Calculations on C17H16N4 (Pc, #7) with r²SCAN+rVV10 yield an average volume per atom of 9.3 Å³/atom.
Calculations on Tm3Ir (Pnma, #62) with DFT-r2SCAN yield an average volume per atom of 25.2 Å³/atom.
With r²SCAN+rVV10, we obtain for CsAlP2S7 (C2, #5) an average volume per atom of 24.8 Å³/atom.
Calculations on Cs2CrBr2Cl4 (Fmmm, #69) with r²SCAN+U+rVV10 yield an average volume per atom of 29.4 Å³/atom.
Calculations on FeV5Te12 (P2_1/m, #11) with r²SCAN+rVV10 yield an average volume per atom of 26.0 Å³/atom.
Calculations on Mn3Pt12Zn (P4/mmm, #123) with DFT-r2SCAN yield an average volume per atom of 14.9 Å³/atom.
With r²SCAN+rVV10, we obtain for Tl2PaCl7 (C2/c, #15) an average volume per atom of 27.3 Å³/atom.
Calculations on Cs4Cu6S5 (P31m, #157) with r²SCAN+rVV10 yield an average volume per atom of 30.7 Å³/atom.
Calculations on Cs3AsO4 (cesium orthoarsenate) (Pnma, #62) with DFT-r2SCAN yield an average volume per atom of 23.5 Å³/atom. In experiments on it, the volume is 23.30 Å³/atom (diffraction).
Calculations on ZrIrAs (Imm2, #44) with DFT-r2SCAN yield an average volume per atom of 17.4 Å³/atom.
With DFT-r2SCAN, we obtain for FeV4S8 (P6_3/mmc, #194) an average volume per atom of 16.6 Å³/atom.
Calculations on Ba3SmRu2O9 (P6_3/mmc, #194) with DFT-r2SCAN yield an average volume per atom of 15.0 Å³/atom. In experiments on Ba3SmRu2O9 (P63/mmc), the volume is 14.85 Å³/atom (diffraction).
With DFT-r2SCAN, we obtain for NbMoPd6 (Pmm2, #25) an average volume per atom of 15.1 Å³/atom.
With r²SCAN+rVV10, we obtain for Rb4CeTb3S8 (R-3m, #166) an average volume per atom of 27.8 Å³/atom.
With DFT-r2SCAN, we obtain for Ac2CuSnO6 (C2/m) an average volume per atom of 13.7 Å³/atom.
Calculations on Ti2MnSi2 (Immm, #71) with DFT-r2SCAN yield an average volume per atom of 14.5 Å³/atom.
Calculations on Sc7Rh2S2 (Imm2, #44) with DFT-r2SCAN yield an average volume per atom of 19.3 Å³/atom.
With r²SCAN+rVV10, we obtain for C10H10Ag3N3O12S2 (Pc) an average volume per atom of 10.5 Å³/atom.
With DFT-r2SCAN, we obtain for Hf2Ti4Al3N3 (C2/c) an average volume per atom of 13.7 Å³/atom.
Calculations on Ru2FeSi (P4/mmm) with DFT-r2SCAN yield an average volume per atom of 12.6 Å³/atom.
Calculations on Cs2CoFeSe4 (Fddd, #70) with r²SCAN+rVV10 yield an average volume per atom of 31.4 Å³/atom.
Calculations on Zr3CoBi (P2_1/m, #11) with DFT-r2SCAN yield an average volume per atom of 21.2 Å³/atom.
Calculations on CaAu3Ga3 (P2_1/m, #11) with DFT-r2SCAN yield an average volume per atom of 19.2 Å³/atom.
Calculations on CaAm2(BO3)2 (C2/m, #12) with DFT-r2SCAN yield an average volume per atom of 12.6 Å³/atom.
Calculations on CuFeCrO4 (P4_122, #91) with r²SCAN+U yield an average volume per atom of 10.4 Å³/atom.
With DFT-r2SCAN, we obtain for Sc3Fe (Pnma, #62) an average volume per atom of 20.8 Å³/atom.
Calculations on Cu14AuAl (Amm2, #38) with DFT-r2SCAN yield an average volume per atom of 12.1 Å³/atom.
Calculations on XeF4 (xenon tetrafluoride) (P2_1/c, #14) with r²SCAN+rVV10 yield an average volume per atom of 15.7 Å³/atom.
Calculations on LaMg9Ni3 (C2/m) with DFT-r2SCAN yield an average volume per atom of 19.4 Å³/atom.
With r²SCAN+rVV10, we obtain for C18H24F12N8NiP2 (P-1) an average volume per atom of 9.3 Å³/atom.
Calculations on LiMgInMo3O12 (P-1) with DFT-r2SCAN yield an average volume per atom of 14.8 Å³/atom.
Calculations on Rb2Zn3SiP4 (C222, #21) with DFT-r2SCAN yield an average volume per atom of 22.5 Å³/atom.